Calculated properties

HfSiC2 (P63mc, No. 186) was studied in DFT-HSE06, where its computed band gap equals 1.80 eV.
Eu2ReB2 (Pnma, No. 62) was studied in PBE+U, where its volume equals 21.7 Å³/atom.
MnNi2 (I4/mmm, No. 139) was studied in WC, where its computed band gap equals 0.00 eV.
Measurements on MnBi2Te4 (R-3m) find an ordered moment of 4.04 μB (for Mn, 10 K, neutron powder diffraction). MnBi2Te4 (R-3m, No. 166) was studied in r2SCAN0, where its largest spin moment on one atom equals 4.534 μB.